Simulation summary

| compound | symmetry | experiment | method | remark | result |
|---|---|---|---|---|---|
| BiSb3Se2Te4 | Cm | - | PET-OMAD-S (machine-learned potential) | - | Hill shear modulus 16.76 GPa; isotropic Young's modulus in the Voigt–Reuss–Hill (VRH) scheme 42.57 GPa |
| YSc2N3 | P2/m | - | PET-MAD-S 1.6 (machine-learned potential) | - | Hill shear modulus 143.4 GPa; isotropic Young's modulus in the Voigt–Reuss–Hill (VRH) scheme 336.2 GPa |
| Hf3Ta3BC5 | Cm | - | PET-OMAD-S (machine-learned potential) | - | Hill shear modulus 167.8 GPa; isotropic Young's modulus in the Voigt–Reuss–Hill (VRH) scheme 413.5 GPa |
| Pb4TeS3 | Pm-3m | - | PET-OMAD-S (machine-learned potential) | - | Hill shear modulus 23.81 GPa; isotropic Young's modulus in the Voigt–Reuss–Hill (VRH) scheme 61.71 GPa; Poisson's ratio (Hill) 0.296; vL (polycrystal) 3.247 km/s; transverse acoustic velocity vT in polycrystalline form 1.748 km/s; θD from the mean sound velocity 191.2 K |
| cadmoselite (CdSe) | - | shear modulus = 15.3 GPa, Young's modulus = 42 GPa, C11 = 74 GPa (hexagonal, class 6mm), C12 = 46.09 GPa (single crystal, 298 K), C13 = 39.26 GPa (wurtzite, single crystal, 298 K, adiabatic), C33 = 84.51 GPa (single crystal, 300 K) | PET-OMAD-S (machine-learned potential) | - | Hill shear modulus 14.21 GPa; isotropic Young's modulus in the Voigt–Reuss–Hill (VRH) scheme 39.02 GPa; stiffness matrix element C11 70.72 GPa; stiffness matrix element C12 44.69 GPa; stiffness matrix element C13 37.22 GPa; stiffness matrix element C33 82.01 GPa |
| Sc2Hf2CuAg3 | I4mm | - | PET-OMat-S (machine-learned potential) | - | Hill shear modulus 23.55 GPa; isotropic Young's modulus in the Voigt–Reuss–Hill (VRH) scheme 65.08 GPa; frequency of the highest optical mode at Γ in the computed cell 218.5 cm⁻¹; enthalpy of mixing ΔH_mix from the P4/mmm end members ScHfCu2 and ScHfAg2 13.80 meV/atom |
| Ti2NbCo9 | Cmmm | - | SevenNet-l3i5 (machine-learned potential) | - | Hill shear modulus 53.75 GPa; isotropic Young's modulus in the Voigt–Reuss–Hill (VRH) scheme 145.6 GPa; Poisson's ratio (Hill) 0.354 |
| CdCoO2 | R-3m | - | MACE-MPA-0 (machine-learned potential) | - | Hill shear modulus 61.95 GPa; isotropic Young's modulus in the Voigt–Reuss–Hill (VRH) scheme 163.8 GPa; stiffness matrix element C11 226.2 GPa; stiffness matrix element C12 109.0 GPa; stiffness matrix element C13 109.8 GPa; stiffness matrix element C33 273.6 GPa |
| GaAlSb2 | Pmc2_1 | Al0.5Ga0.5Sb (alloy, F-43m): Knoop hardness = 335 kgf/mm², or 3.29 GPa (polycrystal) | SevenNet-l3i5 (machine-learned potential) | - | Hill shear modulus 17.53 GPa; isotropic Young's modulus in the Voigt–Reuss–Hill (VRH) scheme 45.72 GPa; Poisson's ratio (Hill) 0.304; empirical Vickers hardness estimate 2.648 GPa; vL (polycrystal) 3.637 km/s; transverse acoustic velocity vT in polycrystalline form 1.931 km/s |
| Si2CSn | Pmn2_1 | - | MACE-MPA-0 (machine-learned potential) | - | Hill shear modulus 38.42 GPa; isotropic Young's modulus in the Voigt–Reuss–Hill (VRH) scheme 101.1 GPa; frequency of the highest optical mode at Γ in the computed cell 613.5 cm⁻¹ |
| Ba4TiSn3O12 | Im-3m | - | DFT (PBE) | - | Hill shear modulus 91.86 GPa; isotropic Young's modulus in the Voigt–Reuss–Hill (VRH) scheme 226.2 GPa; frequency of the highest optical mode at Γ in the computed cell 691.2 cm⁻¹; enthalpy of mixing ΔH_mix from the R3m end members BaTiO3 and BaSnO3 1.662 meV/atom; Poisson's ratio (Hill) 0.232; vL (polycrystal) 6.287 km/s |
| Pb2Sn4Se3Te3 | P2/m | - | DFT (PBEsol) | - | Hill shear modulus 29.23 GPa; isotropic Young's modulus in the Voigt–Reuss–Hill (VRH) scheme 73.34 GPa; Poisson's ratio (Hill) 0.255; vL (polycrystal) 3.534 km/s; transverse acoustic velocity vT in polycrystalline form 2.027 km/s; θD from the mean sound velocity 217.3 K |
| Bi4Sb2Se3Te6 | Cm | - | PET-OMAD-S+D3(BJ) (machine-learned potential) | - | Hill shear modulus 20.08 GPa; isotropic Young's modulus in the Voigt–Reuss–Hill (VRH) scheme 52.38 GPa; Poisson's ratio (Hill) 0.304 |
| KNaZn2F6 | Fm-3m | - | vdW-DF-C09 | - | Hill shear modulus 38.78 GPa; isotropic Young's modulus in the Voigt–Reuss–Hill (VRH) scheme 100.5 GPa; frequency of the highest optical mode at Γ in the computed cell 537.0 cm⁻¹; Poisson's ratio (Hill) 0.296; vL (polycrystal) 5.875 km/s; transverse acoustic velocity vT in polycrystalline form 3.161 km/s |
| NaLiTaNbO6 | R3 | - | SevenNet-0 (machine-learned potential) | - | Hill shear modulus 49.59 GPa; isotropic Young's modulus in the Voigt–Reuss–Hill (VRH) scheme 126.1 GPa; stiffness matrix element C11 163.3 GPa; stiffness matrix element C12 45.91 GPa; stiffness matrix element C13 56.65 GPa; stiffness matrix element C33 186.2 GPa |
| Li2GaAlO4 | C2/m | - | DFT (PBE) | - | Hill shear modulus 83.32 GPa; isotropic Young's modulus in the Voigt–Reuss–Hill (VRH) scheme 206.6 GPa |
| In2GaAlSb4 | P-4m2 | - | DFT (PBEsol) | - | Hill shear modulus 23.92 GPa; isotropic Young's modulus in the Voigt–Reuss–Hill (VRH) scheme 61.25 GPa; stiffness matrix element C11 82.28 GPa; stiffness matrix element C12 22.48 GPa; stiffness matrix element C13 35.36 GPa |
| LaSeBr | Pnma | - | PET-MAD-S 1.6 (machine-learned potential) | - | Hill shear modulus 17.39 GPa; isotropic Young's modulus in the Voigt–Reuss–Hill (VRH) scheme 46.13 GPa |
| cubic AlSb | - | shear modulus = 31.9 GPa, Young's modulus = 79.4 GPa (zincblende, isotropic polycrystal average), C11 = 87.69 GPa (zinc blende, 300 K), C12 = 44.25 GPa (zincblende, 300 K), C44 = 41.55 GPa (sphalerite, 300 K, ultrasonic wave propagation), Poisson's ratio = 0.33 (zincblende) | DFT (r2SCAN) | - | Hill shear modulus 32.66 GPa; isotropic Young's modulus in the Voigt–Reuss–Hill (VRH) scheme 82.05 GPa; stiffness matrix element C11 86.55 GPa; stiffness matrix element C12 40.78 GPa; stiffness matrix element C44 41.46 GPa; Poisson's ratio (Hill) 0.256 |
| normal spinel Mg2SnO4 | - | - | DFT (r2SCAN) | - | Hill shear modulus 73.86 GPa; isotropic Young's modulus in the Voigt–Reuss–Hill (VRH) scheme 192.1 GPa; stiffness matrix element C11 216.7 GPa; stiffness matrix element C12 132.8 GPa; stiffness matrix element C44 107.8 GPa; Poisson's ratio (Hill) 0.301 |
| PtCuAl3 | P3m1 | - | EAM (force field) | doubtful: it relaxed to a cell whose proportions differ from the given one's by over 8% | Hill shear modulus 12.61 GPa; isotropic Young's modulus in the Voigt–Reuss–Hill (VRH) scheme 36.10 GPa; stiffness matrix element C11 108.5 GPa; stiffness matrix element C12 99.77 GPa; stiffness matrix element C13 59.99 GPa; stiffness matrix element C33 130.8 GPa |
| Zr4CuAuSe8 | F-43m | - | MACE-MPA-0 (machine-learned potential) | - | Hill shear modulus 13.41 GPa; isotropic Young's modulus in the Voigt–Reuss–Hill (VRH) scheme 37.78 GPa; frequency of the highest optical mode at Γ in the computed cell 233.9 cm⁻¹; enthalpy of mixing ΔH_mix from the Fd-3m end members Zr2CuSe4 and Zr2AuSe4 1.312 meV/atom |
| Pt3NiSi4 | Pm | - | MACE-MPA-0 (machine-learned potential) | - | Hill shear modulus 71.04 GPa; isotropic Young's modulus in the Voigt–Reuss–Hill (VRH) scheme 188.2 GPa |
| MgZn5O6 | R3 | - | MACE-MPA-0+D3(BJ) (machine-learned potential) | - | Hill shear modulus 39.75 GPa; isotropic Young's modulus in the Voigt–Reuss–Hill (VRH) scheme 108.8 GPa; stiffness matrix element C11 197.7 GPa; stiffness matrix element C12 120.0 GPa; stiffness matrix element C13 102.4 GPa; stiffness matrix element C33 201.4 GPa |
| B1 NaF | - | shear modulus = 31 GPa (cubic, polycrystal, 293 K), Young's modulus = 76 GPa, C11 = 97 GPa, C12 = 24.2 GPa (single crystal), C44 = 28.1 GPa (rocksalt), Poisson's ratio = 0.24 (single crystal, 300 K, isotropic average of handbook single-crystal elastic constants) | DFT (PBE) | - | Hill shear modulus 29.41 GPa; isotropic Young's modulus in the Voigt–Reuss–Hill (VRH) scheme 72.64 GPa; stiffness matrix element C11 90.98 GPa; stiffness matrix element C12 23.06 GPa; stiffness matrix element C44 26.71 GPa; Poisson's ratio (Hill) 0.235 |
| MnZnTe2 | P-3m1 | - | MACE-MPA-0 (machine-learned potential) | - | Hill shear modulus 10.35 GPa; isotropic Young's modulus in the Voigt–Reuss–Hill (VRH) scheme 28.98 GPa; stiffness matrix element C11 65.57 GPa; stiffness matrix element C12 41.37 GPa; stiffness matrix element C13 37.25 GPa; stiffness matrix element C33 71.92 GPa |
| ScZrGa2Ge2 | Amm2 | - | PET-OMAD-S (machine-learned potential) | - | Hill shear modulus 47.58 GPa; isotropic Young's modulus in the Voigt–Reuss–Hill (VRH) scheme 122.2 GPa; Poisson's ratio (Hill) 0.284; vL (polycrystal) 4.851 km/s; transverse acoustic velocity vT in polycrystalline form 2.664 km/s; θD from the mean sound velocity 341.4 K |
| In2CS | P3m1 | - | PET-MAD-S 1.6 (machine-learned potential) | - | Hill shear modulus 31.56 GPa; isotropic Young's modulus in the Voigt–Reuss–Hill (VRH) scheme 82.54 GPa; stiffness matrix element C11 142.4 GPa; stiffness matrix element C12 51.90 GPa; stiffness matrix element C13 34.01 GPa; stiffness matrix element C33 123.2 GPa |
| LaZnPt4 | Cmmm | - | SevenNet-l3i5 (machine-learned potential) | - | Hill shear modulus 37.77 GPa; isotropic Young's modulus in the Voigt–Reuss–Hill (VRH) scheme 104.4 GPa; frequency of the highest optical mode at Γ in the computed cell 224.8 cm⁻¹; Poisson's ratio (Hill) 0.382; vL (polycrystal) 3.692 km/s; transverse acoustic velocity vT in polycrystalline form 1.615 km/s |
| Ta3Pb3Se4S2 | P321 | - | PET-OMat-S (machine-learned potential) | - | Hill shear modulus 19.18 GPa; isotropic Young's modulus in the Voigt–Reuss–Hill (VRH) scheme 51.94 GPa; frequency of the highest optical mode at Γ in the computed cell 360.5 cm⁻¹; enthalpy of mixing ΔH_mix from the P-6m2 end members TaPbSe2 and TaPbS2 -0.106 meV/atom |
| rock-salt CsBr | - | CsBr (CsCl structure, Pm-3m): Poisson's ratio = 0.266 (293 K, Hill average of single-crystal constants, ultrasonic pulse); CsBr (Pm-3m): shear modulus = 8.6 GPa, Young's modulus = 23.4 GPa (polycrystal, 220 K, Hill average computed from single-crystal elastic constants) | DFT (LDA) | - | Hill shear modulus 6.85 GPa; isotropic Young's modulus in the Voigt–Reuss–Hill (VRH) scheme 18.20 GPa; stiffness matrix element C11 44.38 GPa; stiffness matrix element C12 4.36 GPa; stiffness matrix element C44 2.67 GPa; Poisson's ratio (Hill) 0.329 |
| Se2S | C2 | - | PET-OMat-S+D3(BJ) (machine-learned potential) | - | Hill shear modulus 11.15 GPa; isotropic Young's modulus in the Voigt–Reuss–Hill (VRH) scheme 28.44 GPa; Poisson's ratio (Hill) 0.275 |